Computed values

At the rVV10 level, C36H32O4 (P-1) shows a volume of 9 Å³ per atom. Experimentally, it has a volume of 9.75 Å³/atom (293 K, diffraction).